Formula  Symmetry  Case  Theory  Remark  Result  observed
Ge2SbGaTe5  P3m1  +1.5% biaxial strain in the (0001) plane  rev-vdW-DF2  -  V/N 28.7 Å3/atom  -
germanium monosulfide  -  isolated sheet  optB88-vdW  doubtful: it relaxed to a cell whose proportions differ from the given one's by over 8%  average in-plane Young's modulus of the sheet 25.98 N/m  -
ordered Ta0.25Nb0.75P  Cc  Cc ordering, 50% unlike pairs  PET-OMat-S (machine-learned potential)  -  bulk modulus K 189 GPa  -
Fe4CoB2P  I4/mcm  -  DFT (PBE)  -  enthalpy of formation -0.39 eV per atom  -
B4N3P  Pmm2  -  hybrid DFT (HSE06)  -  calculated minimum direct band gap 2.236 eV  -
KLiTe  P4/nmm  +1% biaxial strain in the (001) plane  DFT (PBE)  -  V/N 30.7 Å3/atom  unstrained KLiTe (P4/nmm): volume 30.12 Å³/atom (diffraction)
CuCoOSe  R3m  -  DFT (PBEsol)  -  electron band mass 0.47 mₑ  -
Mn2FePtNi4  Pmm2  -3% (010) biaxial strain  DFT (PBEsol)  -  magnetization M 1.24 μB per atom  -
TaMoN2  P-6m2  -  PET-OMat-S (machine-learned potential)  -  enthalpy of formation -0.77 eV per atom  -
α-germanium nitride  -  -  DFT (PBEsol)  -  calculated minimum direct band gap 2.265 eV  -
LaGa2  P6/mmm  -  DFT (PBE)  -  density of states N(E) averaged over approximately EF ± 0.2 eV 0.538 states/eV per atom; Fermi-surface average of vF 4.697 10⁵ m/s; Drude ħω_p (rms average over x, y and z) 3.834 eV; basal-plane Drude plasma energy ħω_p 4.059 eV; c-axis Drude plasma frequency 3.341 eV; direction-averaged ρλ 17.49 10⁻¹⁶ Ω m²  -
ScInAlN3  P3m1  +2% (0001) biaxial strain  GW (G0W0 from PBE)  -  calculated band gap 2.85 eV  -
Sr2AlTaO6  P4/mmm  +1.5% biaxial strain in the (001) plane, other dimensions held  DFT (PBE)  -  calculated band gap 1.15 eV  -
AlInO3  R32  on the lattice of ScInO3  DFT (PBEsol)  -  electron band mass 0.19 mₑ  -
ordered Cd0.25Hg0.25Zn0.5S  P3m1  -  DFT (r2SCAN)  -  V/N 22.5 Å3/atom  -
gallium(II) sulfide  R-3m  biaxially strained by +2.4% in the (0001) plane, cell otherwise fixed  DFT-LDA  -  directionally averaged hole effective mass (harmonic mean) 0.330 mₑ; E(ε) − E(0) 10.57 meV/atom; direction-averaged in-plane stress σip (positive for tension) 3.240 GPa  -
TlTi5S8  C2/m  -1.2% (001) biaxial strain  GFN1-xTB (tight binding)  -  density of states N(E) averaged over approximately EF ± 0.4 eV 2.150 states/eV per atom; E(ε) − E(0) 1.035 meV/atom; direction-averaged in-plane stress σip (positive for tension) -1.130 GPa  -
SiGe  P21/m  +2.4% biaxial strain in the (001) plane, other dimensions held  DFT (PBE)  -  average nearest-neighbour interatomic distance 2.427 Å; min. Si–1NN distance 2.394 Å; distance from silicon to the furthest atom in its first coordination sphere 2.480 Å  -
zinc telluride  -  +1.5% uniaxial deformation along [110]  DFT (PBE)  -  E(ε) − E(0) 1.112 meV/atom; uniaxial stress (tension positive) 0.866 GPa  -
roquesite (copper indium sulfide)  -  +1.5% uniaxial deformation along [110]  WC  -  V/N 21.3 Å3/atom  unstrained CuInS2 (I-42d): volume 21.20 Å³/atom (diffraction)
MgZn  P63/mmc  -1% biaxial strain in the (0001) plane  DFT (PBEsol)  doubtful  E(ε) − E(0) 1.092 meV/atom  -
ordered YSc0.5In0.5N2  I-4m2  -  DFT (PBE)  -  electron band mass 0.31 mₑ  -
Fe2Co3Ni2  I4mm  [110] axis strained by +3.6%, remaining dimensions unchanged  DFT (PBE)  -  density of states N(E) averaged over approximately EF ± 0.2 eV 1.006 states/eV per atom; spin polarisation near the Fermi level -65.32 %; highest spin moment of any atom 2.619 μB; E(ε) − E(0) 9.895 meV/atom; uniaxial stress (tension positive) 7.597 GPa  -
K2TeBr3I3  R3m  -  DFT (PBEsol)  doubtful  directionally averaged hole effective mass (harmonic mean) 0.910 mₑ  -